| formula | space group | system | measured | theory | result |
|---|---|---|---|---|---|
| HgZn$_{2}$S$_{2}$Te | No. 156 | - | - | HISS | calculated widest gap near the Fermi level 1.079 eV; calculated gap between filled and empty levels 1.079 eV |
| ScInAl$_{2}$N$_{4}$ | No. 156 | - | - | hybrid DFT (HSE06) | calculated widest gap near the Fermi level 2.200 eV; calculated gap between filled and empty levels 2.200 eV |
| titanium trisulfide | No. 11 | Lu replacing Ti (Lu$_{\mathrm{Ti}}$), site fraction 1/8 | undoped TiS3 (P21/m): optical gap = 1.0 eV (rounded literature value) | DFT-PBEsol | calculated widest gap near the Fermi level 0.279 eV; calculated gap between filled and empty levels 0.000 eV |
| La$_{2}$OS$_{2}$ | No. 72 | - | - | r²SCAN50 | calculated widest gap near the Fermi level 4.303 eV; calculated gap between filled and empty levels 4.303 eV |
| Sc4C3 | I-43d | - | - | TASK | calculated widest gap near the Fermi level 0.822 eV; calculated gap between filled and empty levels 0.822 eV |
| Lu$_{3}$ScO$_{6}$ | No. 148 | Cd replacing Sc (Cd$_{\mathrm{Sc}}$) (site 1 of 2), site fraction 1/4 | - | hybrid DFT (HSE06) | calculated widest gap near the Fermi level 4.656 eV; calculated gap between filled and empty levels 0.413 eV; net spin moment of the cell 1 μB; largest spin moment on one atom 0.120 μB |
| CdInGaO$_{4}$ | No. 8 | - | - | r²SCAN+D3(BJ)-ATM | calculated widest gap near the Fermi level 0.995 eV; calculated gap between filled and empty levels 0.995 eV |
| As$_{2}$SSe$_{2}$ | No. 166 | neutral Li in an interstitial position (Li$_{\mathrm{i}}$), simulation box of 35 atoms | undoped As2SSe2 (amorphous): optical gap = 1.94 eV | r²SCAN+D3(BJ) | calculated widest gap near the Fermi level 0.657 eV; calculated gap between filled and empty levels 0.000 eV |